First-principles data

Crystal, Space group, Method, Incompressibility [GPa], experimental value
PuCmFe4, "R-3m, no. 166", r²SCAN, 99, -
Hf6CrMn3Ga2N2, "Imma, no. 74", r²SCAN, 144, -
Re3Se4Cl, "P-1, no. 2", r2SCAN+rVV10, 37, -
dicobalt nitride, "P-4m2, no. 115", r²SCAN, 188, -
Ti3W4B8, "P42mc, no. 105", r²SCAN, 307, -
SrSi8, "R-3m, no. 166", r²SCAN, 81, -
Au3AlO4, Cmmm, r²SCAN, 165, -
LaPt5Al2, "I4/mmm, no. 139", r²SCAN, 166, -
FeCoSb, "F-43m, no. 216", r²SCAN, 144, -
NbMoFeRu3ZnSn, "P4/nmm, no. 129", GGA-PBEsol, 244, -
Be4SiO3N2, "Cmc21, no. 36", r²SCAN, 222, -
Li10MnVO7, "P3m1, no. 156", r2SCAN+U, 105, -
lanthanum aluminum oxide, "P21/m, no. 11", r²SCAN, 127, "LaAlO3 (rhombohedral perovskite, R-3c): bulk modulus 177 GPa (XRD)"
Ti7Mn2Cu3O2, "Imma, no. 74", r²SCAN, 151, -
MgGaAlSnAs4, "Pc, no. 7", r2SCAN+rVV10, 65, -
LaLuMgIn, "F-43m, no. 216", r²SCAN, 51, -